Calculated properties

crystal & symmetry & case & theory & remark & result & lab value \\
\hline
Al$_2$Si$_2$P$_3$Br$_3$ & P31m & two-dimensional structure, layer count 2 & HSE06+D3 & - & calculated VBM–CBM gap 3.04 eV & - \\
(0001) hexagonal C40 TiSi$_2$ surface & - & thickness t = 8.7 Å & HSE06 & - & work function φ 3.84 eV & TiSi2 (Fddd): work function 4.1 eV \\
L21 AlCo$_2$Ti & - & In substitutional on Al, on 1 of 8 sublattice sites & r2SCAN+rVV10 & - & substitution energy 1.53 eV & - \\
V$_2$HfO$_6$ & C2/m & - & AM05 & doubtful: it includes the strain energy of another functional's geometry & formation energy per atom -2.72 eV per atom & - \\
ZnTi$_{10}$Sb$_5$ & C2 & neutral Ti-on-Sb antisite (next to 10 Ti), 32-atom supercell, elemental reference states & r2SCAN & - & energy of formation 2.04 eV & - \\
WK$_2$O$_3$S & P-1 & P substitutional on S, on 1 of 4 sublattice sites & WC & doubtful: it includes the strain energy of another functional's geometry & substitution energy 3.01 eV & - \\
(11-20) MnYCsBr$_6$ surface & P312 & thickness t = 3.5 Å & HISS & - & VBM depth below vacuum 7.31 eV & - \\
InTlCu$_2$S$_4$ & I-4 & Sn substitutional on Tl, on 1 of 4 sublattice sites & LDA & doubtful: it includes the strain energy of another functional's geometry & substitution energy -0.02 eV & - \\
InZnGeAs$_3$ & Cm & - & r2SCAN & - & unit cell dimension a 13.59 Å; b lattice parameter 4.100 Å; lattice parameter c 5.826 Å; ρ$_{calc}$ 5.404 g cm⁻³; mean NN distance 2.464 Å; conventional unit-cell parameter β 115.3 deg & - \\
HfS$_3$ & P2$_1$/m & Lu substitutional on Hf, on 1 of 8 sublattice sites & r2SCAN+D3(BJ)-ATM & doubtful: the moment doesn't fit the electron count, so bands are partly filled on this k-mesh & calculated largest energy gap near the Fermi level 1.313 eV; calculated energy of the lowest unoccupied state relative to the highest occupied state 0.000 eV & undoped HfS3 (monoclinic P2_1/m, P21/m): band gap 2.45 eV (single crystal, UV-VIS absorption) \\
Al$_2$B$_5$N$_5$As$_2$ & R3m & - & rVV10 & - & DOS near E$_F$ (about ±0.4 eV) 0.091 states/eV per atom & - \\
AuUCsSe$_3$ & Cmcm & - & HSE06 & - & magnetic moment 0.33 μB per atom & - \\